DFT results

monoclinic LiYO2, +1.2% biaxial strain in the (001) plane by HSE06@PBE -> computed VBM–CBM gap 5.66 eV
W2MoGe3Si3 in I4mm, -2% biaxial strain in the (001) plane by r²SCAN -> DOS near E_F (about ±0.2 eV) 0.148 states/eV per atom, elastic strain energy 18.07 meV per atom, average in-plane stress (tensile positive) -10.22 GPa
half-Heusler LiZnP, +2.25% uniaxial strain along [110] by GW (G0W0 from PBE) -> computed direct band gap 2.279 eV
intermetallic Hf5FeBi3 in P6_3/mcm by PBE -> volume per atom 22.0 Å³/atom
Pd2Ni3 in Immm, no spin by WC (remark: doubtful) -> DOS near E_F (about ±0.4 eV) 1.914 states/eV per atom
ordered Cd0.5Hg0.5S in R3m, -1.2% biaxial strain in the (0001) plane by HSE06@PBE -> computed direct band gap 1.031 eV
HgZn2S2Se in Imm2 by PBEsol -> electron band mass 0.07 m0
ZrTa3Si2 in Pmc21, +3% biaxial strain in the (001) plane by PET-MAD-S 1.6 (machine-learned potential) -> volume per atom 17.4 Å³/atom
intermetallic FePd3 in Pm-3m, on the lattice of FeCo3 by r²SCAN -> DOS near E_F (about ±0.2 eV) 0.597 states/eV per atom, average band velocity magnitude at E_F 3.951 10⁵ m/s, spin polarisation near the Fermi level -50.29 %, maximum site-projected spin moment 3.184 μB; vs experiment: unstrained FePd3 (Cu3Au type, Pm-3m): ordered moment = 2.86 μB (for Fe)
TiTa7 in P2/m by LAK -> DOS near E_F (about ±0.2 eV) 1.341 states/eV per atom
gold copper iodide AuCu2I3 in P3m1, -1.2% uniaxial strain along [11-20] by PBE+D4 -> direction-averaged hole mass m_h (harmonic mean) 0.327 m0, elastic strain energy 0.363 meV per atom, axial stress under uniaxial loading (tensile positive) -0.327 GPa
intermetallic TiNb in Pm-3m by WC -> volume per atom 16.8 Å³/atom
cerium cobalt oxide CeCoO3 in R-3c by PBEsol -> ΔE_f -2.32 eV/atom
ordered CdSe0.5Te0.5 in R3m, -1% biaxial strain in the (0001) plane by PBEsol (remark: doubtful: the gap is so narrow that the bands may be crossed or inverted) -> computed VBM–CBM gap 0.11 eV
ordered K0.5Na1.5Ga3 in I4mm, at 1.5 GPa by LDA -> volume per atom 21.9 Å³/atom
ordered Mg0.375Cd0.625 in P3m1 by MACE-MPA-0 (machine-learned potential) -> volume per atom 22.5 Å³/atom
bismuth aluminum oxide BiAlO3 in P4mm by PBEsol -> ΔE_f -2.20 eV/atom
sodium vanadium niobium oxide Na2VNbO6 in Fm-3m by r²SCAN (remark: doubtful) -> electron band mass 0.44 m0
In3Ga3As5Sb in Cm, +1.5% uniaxial strain along [010] by PBE -> longest Sb–neighbour distance in the first coordination sphere 2.812 angstrom, avg. transverse strain ε_T -0.376 %
Ga6AlAs3Sb4 in R3m by PET-OMat-S (machine-learned potential) -> bulk modulus 50 GPa
face-centered cubic Cu by PBE+D3(BJ) -> C44 95.80 GPa, Voigt-Reuss-Hill Poisson ratio ν_VRH 0.335, polycrystalline P-wave velocity 5.143 km/s, transverse sound velocity v_t of the polycrystalline aggregate 2.564 km/s, elastic-constant Debye temperature T_D 380.1 K; vs experiment: C44 = 75.39 GPa (single crystal, 300 K), Poisson's ratio = 0.33 (polycrystal, cast), longitudinal speed of sound = 5.01 km/s (298 K), transverse speed of sound = 2.27 km/s (298 K), Debye temperature = 343 K (calorimetric, low temperature)
TaNb3P4 in C2 by PET-OMAD-S (machine-learned potential) -> lowest Γ-point phonon frequency excluding acoustic modes (imaginary reported as negative) 126.2 cm^-1
WReS2Se2 in R3m by PBE+D3(BJ) -> volume per atom 18.5 Å³/atom
SiO2 in C2, -1% biaxial strain in the (001) plane by PBE -> elastic strain energy 1.450 meV per atom, average in-plane stress (tensile positive) -1.146 GPa